First-principles data

Compound & Symmetry & Case & Theory & Remark & Highest optical phonon frequency at Γ [cm-1] & experimental value \\
\hline
YAu$_{2}$Cd & Fm-3m & lattice parameters set to YAu$_{2}$In values & MACE-MPA-0 (machine-learned potential) & without LO-TO splitting & 122 & - \\
zinc blende indium monophosphide & - & uniaxial strain ε = -0.5% along [110] & SevenNet-0+D3(BJ) (machine-learned potential) & without LO-TO splitting & 279 & unstrained InP (zinc blende (B3), F-43m): highest zone-centre phonon = 306.9 cm⁻¹ (confocal micro-Raman) \\
perovskite potassium trifluoronickelate & - & biaxial ε$_{∥}$ = -0.75%, (001) plane & PBEsol+U & not the ground state; without LO-TO splitting & 484 & unstrained KNiF3 (cubic perovskite, Pm-3m): highest zone-centre phonon = 458 cm⁻¹ (highest of three infrared-active f1u modes, infrared absorption) \\
NaLaSn2O6 & Fm-3m & - & MACE-MPA-0+D3(BJ) (machine-learned potential) & without LO-TO splitting & 838 & - \\
ordered PbSe$_{0.5}$Te$_{0.5}$ & P3m1 & - & MACE-MPA-0 (machine-learned potential) & without LO-TO splitting & 110 & - \\
Sc2O3 & R-3c & - & rigid-ion Morse (force field) & without LO-TO splitting & 755 & Sc2O3 (Ia-3): highest zone-centre phonon = 669 cm⁻¹ (powder, Raman) \\
Ca$_{2}$CuNiO$_{6}$ & P4/mmm & - & SevenNet-l3i5 (machine-learned potential) & without LO-TO splitting & 553 & - \\
1T-NbTe2 & P-3m1 & - & PBE+D3(BJ) & without LO-TO splitting & 259 & NbTe2 (monoclinic distorted 1T, C2/m): highest zone-centre phonon = 254.1 cm⁻¹ (Raman spectroscopy) \\
CuBi & P6$_{3}$/mmc & uniaxial strain ε = +1.2% along [1-100] & PET-MAD-S 1.6 (machine-learned potential) & without LO-TO splitting & 182 & - \\
MoSSe & P-6m2 & - & GFN1-xTB (tight binding) & doubtful: it relaxed to a cell whose proportions differ from the given one's by over 8%; without LO-TO splitting & 390 & MoSSe (P3m1): highest zone-centre phonon = 442 cm⁻¹ (film, 1 layer, 10 K, Raman) \\
zinc blende gallium monophosphide & - & - & PET-OMat-S (machine-learned potential) & without LO-TO splitting & 345 & highest zone-centre phonon = 367 cm⁻¹ (zinc blende, Raman spectroscopy) \\
TiTa & Cmmm & uniaxial strain ε = +2.4% along [100] & EAM (force field) & without LO-TO splitting & 239 & - \\